Simulation summary

monoclinic AuPt2 in C2/c, No. 15
functional: PBEsol
E_form: 0.07 eV/atom

MoReS4 in Pmma, sheet, 2 layers
functional: PBE+D3(BJ)
density of states N(E) averaged over approximately E_F ± 0.2 eV: 0.465 states/eV per atom

FeB-type zirconium monosilicide, (100)-oriented surface, 13.9 Å slab
functional: RPBE
remark: doubtful: it includes the strain energy of another functional's geometry
surface energy per unit area: 2.22 J/m²

hexagonal caesium nickel chloride in P6_3/mmc, No. 194
functional: PBEsol
maximum local spin moment: 1.439 μ_B
measured: ordered moment 1.05 μB (for Ni, extrapolated to 0 K)

rhombohedral CrO3V in R32, No. 155, magnesium incorporated on the chromium sublattice (Mg_Cr), 1-in-8 replacement
functional: PBE
a-axis lattice constant: 4.938 Å
unit-cell parameter c: 14.01 Å
mean dopant-site bond length (CN = 6): 2.081 Å
relative change in volume per atom: 0.252 %

monoclinic CNbTa in C2/m, No. 12, nitrogen incorporated on the carbon sublattice (N_C), (11-20)-oriented, in-plane biaxial strain of +1.5%, 1 of 8 sites doped
functional: PBEsol
remark: doubtful: it includes the strain energy of another functional's geometry
substitution energy: -1.30 eV

trigonal ordered Sn0.125Ge0.625Si0.25 in P3m1, No. 156, neutral germanium vacancy (V_Ge) (next to 4 Si), 32-atom supercell, referenced to the pure elements
functional: r2SCAN
energy of formation: 2.75 eV

tetragonal Cd2OS in P4/mmm, No. 123
functional: MACE-MPA-0 (machine-learned potential)
θ_D^el: 298.1 K

ZnIn2Te4 in C2
functional: HSEsol
calculated VBM–CBM gap: 1.56 eV
measured: ZnIn2Te4 (I-4): band gap 1.4 eV (indirect, photoconductivity)

tetragonal Al2CuNi in P4/mmm, No. 123, (110)-oriented surface, 4.1 Å slab
functional: LDA
work function Φ: 4.76 eV

L21 FeRu2Sn
functional: PBEsol
net magnetic moment μ: 1.02 μ_B/atom
measured: saturation moment per atom 0.825 μB (Heusler, 77 K, in a field of 7 kOe)

CuCoAl2 in P4/mmm
functional: LDA
density of states N(E) averaged over approximately E_F ± 0.2 eV: 0.463 states/eV per atom
average Fermi velocity: 4.576 10⁵ m/s

monoclinic GePdPtSi in P2_1/m, No. 11, (010)-oriented surface, 7.2 Å slab
functional: PBEsol
remark: doubtful: it includes the strain energy of another functional's geometry
surface energy per unit area: 1.57 J/m²

tetragonal Al5TaTi2 in P4/mmm, No. 123, neutral tantalum vacancy (V_Ta), 32-atom supercell, referenced to the pure elements
functional: PBEsol
energy of formation: 1.63 eV

rhombohedral ordered Sc0.5Al0.5N in R-3m, No. 166, neutral aluminum antisite on the scandium site (Al_Sc), 28-atom simulation cell
functional: PBEsol
calculated maximum gap around the Fermi energy: 0.981 eV
calculated gap between the highest occupied and lowest unoccupied levels: 0.981 eV

orthorhombic manganese monophosphide in Pnma, No. 62, (100)-oriented surface, 7.7 Å slab
functional: PBEsol
surface energy per unit area: 2.91 J/m²

monoclinic NbO8Ti2W in Pm, No. 6
functional: r2SCAN
a-axis lattice constant: 4.765 Å
unit cell dimension b: 2.899 Å
unit-cell parameter c: 9.522 Å
ρ: 6.319 g/cc
average distance from each atom to its closest neighbor: 1.950 Å
conventional unit-cell parameter β: 90.13 degrees

hcp elemental manganese in P6_3/mmc, No. 194, (0001)-oriented surface, 4.0 Å slab
functional: LDA
remark: doubtful
work function Φ: 4.99 eV
measured: Mn (bcc): work function 4.1 eV

Ca2TeSe in P4/mmm
functional: PBEsol
largest normal-mode wavenumber at the simulation cell's Brillouin-zone center: 214.5 cm-1
mixing energy relative to CaSe and CaTe in the Fm-3m structure: 45.20 meV/atom

PtS2 in P-3m1
functional: rev-vdW-DF2
CBM effective mass: 0.29 m0

orthorhombic Co3Pd in Imm2, No. 44, (100)-oriented surface, 5.1 Å slab
functional: PBE
work function Φ: 4.11 eV

trigonal ordered Si0.5Ge0.5 in P3m1, No. 156, neutral native silicon interstitial (Si_i), 36-atom simulation cell
functional: r2SCAN
calculated maximum gap around the Fermi energy: 0.338 eV
calculated gap between the highest occupied and lowest unoccupied levels: 0.000 eV
measured: Si0.5Ge0.5 (alloy, amorphous): optical gap 1.43 eV (film, hydrogenated a-Si,Ge:H, about 50 at.% Ge, magnetron sputtered, Tauc plot)

Cd2SSe in R3m, (11-20) surface, 4.2 Å film
functional: PBEsol
E_vac − E_VBM: 5.85 eV

zinc blende aluminium arsenide in F-43m, No. 216, phosphorus incorporated on the arsenic sublattice (P_As), 1-in-16 replacement
functional: r2SCAN
remark: doubtful: it includes the strain energy of another functional's geometry
substitution energy: -0.21 eV